brucite Mg(OH)2 (P-3m1): theory against experiment

Transverse speed of sound. Calculations give 4.3 km/s with r²SCAN+rVV10. In the lab it is 3.749 km/s (Brillouin elastic constants) and 3.876 km/s (Brillouin elastic constants).

C12. Calculations give 50.2 GPa with HSEsol, 46.8 GPa with PBE0, 44.2 GPa with vdW-DF-cx, 50.1 GPa with r²SCAN+D3, 54.4 GPa with LDA, 48.2 GPa with MS2, 48.4 GPa with r2SCAN, 50.8 GPa with HSE06+D3, 37.7 GPa with BEEF-vdW, 42.3 GPa with PBE, 43.7 GPa with AM05, 47.3 GPa with PBEsol, 44.4 GPa with rev-vdW-DF2 and 46.8 GPa with rVV10. Experiment gives 44.4 GPa (brucite (CdI2-type, trigonal), single crystal, 300 K, Brillouin spectroscopy).

C11. Calculations give 179 GPa with SCAN, 171 GPa with r2SCAN, 169 GPa with MS2, 176 GPa with r²SCAN+D4, 148 GPa with PBE, 163 GPa with PBE0, 160 GPa with rVV10, 164 GPa with PBE+D3, 154 GPa with B3LYP, 159 GPa with vdW-DF-cx, 161 GPa with optB86b-vdW, 179 GPa with r²SCAN0, 185.8 GPa with LDA and 165 GPa with PBEsol. In the lab it is 156.7 GPa (brucite, trigonal, single crystal, 300 K, Brillouin scattering).

C33. Calculations give 63.8 GPa with r2SCAN, 73.6 GPa with PBEsol, 44.5 GPa with vdW-DF2, 70.1 GPa with rVV10, 66 GPa with vdW-DF-cx, 70.4 GPa with SCAN, 43.1 GPa with PBE0, 81.1 GPa with HSE06+D3, 53.2 GPa with revTPSS, 81.4 GPa with r²SCAN+D3, 35.4 GPa with PBE, 111 GPa with LDA, 16.8 GPa with BLYP and 63 GPa with rev-vdW-DF2. Experiment gives 46.3 GPa (brucite, trigonal, single crystal, 300 K, Brillouin scattering).

Lattice constant c. Calculations give 4.609 Å with PBE+D3, 4.777 Å with PBE0, 5.157 Å with BEEF-vdW, 4.575 Å with r²SCAN+D3(BJ), 4.679 Å with rVV10, 4.579 Å with PBEsol, 4.797 Å with HSE06, 4.442 Å with LDA, 4.831 Å with PBE, 4.582 Å with HSE06+D3, 4.678 Å with MS2, 4.671 Å with r²SCAN0, 4.676 Å with r2SCAN and 4.632 Å with r²SCAN+D4. Measurements give 4.758 Å (C6 type (CdI2)), 4.73 Å (CdI2 type (C6)) and 4.769 Å (brucite).

Highest zone-center phonon (calculated without LO-TO splitting). Calculations give 3722 cm⁻¹ with PBE+D3, 3806 cm⁻¹ with SCAN, 3864 cm⁻¹ with HSEsol, 3907 cm⁻¹ with HSE06, 3839 cm⁻¹ with r2SCAN, 3823 cm⁻¹ with r²SCAN+rVV10, 3675 cm⁻¹ with PBEsol, 3793 cm⁻¹ with revPBE, 3903 cm⁻¹ with PBE0, 3850 cm⁻¹ with LAK, 3650 cm⁻¹ with rVV10, 3664 cm⁻¹ with optB86b-vdW, 3695 cm⁻¹ with PET-OMAD, harmonic, on a structure that the potential relaxed and DFT didn't and 3734 cm⁻¹ with PBE. In the lab it is 3698 cm⁻¹ (brucite, A2u O-H stretching mode, IR-active), 3697 cm⁻¹ (brucite, powder, FTIR), 3650 cm⁻¹ (layered 1T brucite type, Raman spectroscopy) and 3696 cm⁻¹ (brucite, powder, FTIR).

Volume. Calculations give 8.08 Å³/atom with the RPA on the volume (on r²SCAN's orbitals), 7.894 Å³/atom with PBE+D3(BJ), 7.9 Å³/atom with revPBE+D3, 7.39 Å³/atom with LDA, 8.52 Å³/atom with PBE, 8.25 Å³/atom with HSE06, 7.87 Å³/atom with PBEsol, 8.185 Å³/atom with rVV10, 7.96 Å³/atom with r²SCANh, 7.76 Å³/atom with HSEsol, 8.01 Å³/atom with r2SCAN, 7.601 Å³/atom with PBEsol+D3(BJ), 8.21 Å³/atom with PBE0 and 8.06 Å³/atom with LAK. Measurements give 8.15 Å³/atom (diffraction) and 8.20 Å³/atom (diffraction).

Density. Calculations give 2.454 g/cm³ with PBE+D3(BJ), 2.37 g/cm³ with rVV10, 2.48 g/cm³ with r²SCAN+D3, 2.515 g/cm³ with r²SCAN+D3(BJ), 2.47 g/cm³ with r²SCAN+rVV10, 2.42 g/cm³ with r2SCAN, 2.41 g/cm³ with vdW-DF3-opt2, 2.51 g/cm³ with HSE06+D3, 2.41 g/cm³ with vdW-DF-cx and 2.38 g/cm³ with rev-vdW-DF2. Measurements give 2.36 g/cm³ (hexagonal, 298 K), 2.39 g/cm³ (brucite, from specific gravity), 2.4 g/cm³ (293 K) and 2.37 g/cm³.

Bulk modulus. Calculations give 45.7 GPa with optB88-vdW, Reuss's bound, as under hydrostatic pressure, 55.7 GPa with PBEsol, 44.6 GPa with PBE0, 66.26 GPa with MACE-MPA-0+D3(BJ) (machine-learned potential), 44.5 GPa with rev-vdW-DF2, Reuss's bound, as under hydrostatic pressure, 45.9 GPa with optB86b-vdW, Reuss's bound, as under hydrostatic pressure, 52.3 GPa with optB86b-vdW, 55.8 GPa with PBE+D3, 54.8 GPa with r²SCANh, 72.5 GPa with LDA, 38.9 GPa with PBE, 39.3 GPa with revTPSS, Reuss's bound, as under hydrostatic pressure, 49 GPa with rVV10, Reuss's bound, as under hydrostatic pressure and 54 GPa with r2SCAN. In the lab it is 46 GPa (Brillouin scattering).